Simulation summary

crystal, space group, case, functional, remark, atomic volume [A^3/atom], measured
MnCuF6, "R-3, No. 148", -, DFT-LDA, not the ground state; doubtful: the cell isn't fully relaxed, 10.2, -
Ti2VBi, "P4/mmm, No. 123", -, DFT (PBEsol), -, 17.3, -
SnW4S3Se7, "P3m1, No. 156", -, r2SCAN+rVV10, -, 20.9, -
AlB2N3, "P-4m2, No. 115", +0.5% biaxial strain parallel to (001), OFR2, -, 7.4, -
magnesium scandium selenide (MgSc2Se4), "R-3m, No. 166", -, vdW-DF3-opt2, -, 27.3, -
InGeS, "R-3m, No. 166", -, DFT-LDA, -, 24.5, -
TiRh2Al3, "P4/mmm, No. 123", -, HISS, -, 13.9, -
NbPtCu4, "F-43m, No. 216", -, MS-PBEl, -, 12.7, -
Sn5S3Se2, "C2/m, No. 12", -, PET-OMAD-S (machine-learned potential), -, 24.7, -
LaPd2Ag3, P6/mmm, -, DFT (r2SCAN), -, 19.9, -
InAlPSb, "P-4m2, No. 115", -, PET-OMAD-S (machine-learned potential), -, 26.9, -
Ta3In, "P4/mmm, No. 123", -, r2SCAN+SOC, -, 18.7, -
AlRh, "I41/amd, No. 141", -, DFT-LDA, -, 13.3, -
KAuS2, "P4/mbm, No. 127", -, DFT (r2SCAN), -, 24.8, -
barium gallate (BaGa2O4), "Fd-3m, No. 227", -, DFT (PBEsol), -, 13.4, -
Ta2GaB, "Cm, No. 8", -, hybrid DFT (HSE06), -, 14.9, -
RbLiS, "P4/nmm, No. 129", -, hybrid DFT (HSE06), -, 23.6, volume 23.67 Å³/atom (diffraction)
Li4ZnAs2, "R-3m, No. 166", -, DFT (PBEsol), -, 19.4, -
Sr2RuGa, "R3m, No. 160", P = 3 GPa, OFR2, -, 29.1, -
MgGeP2O8, "C2/m, No. 12", -, MACE-MPA-0+D3(BJ) (machine-learned potential), -, 10.6, -
KSbF6, Fm-3m, -, DFT (PBEsol), -, 23.2, -
SnNiSb, F-43m, -, DFT (r2SCAN), -, 20.9, -
NbZn2Al, "P4/mmm, No. 123", -, OFR2, -, 14.8, -
Ag2HgSiSeTe3, "Cm, No. 8", -, MACE-MPA-0 (machine-learned potential), -, 31.3, -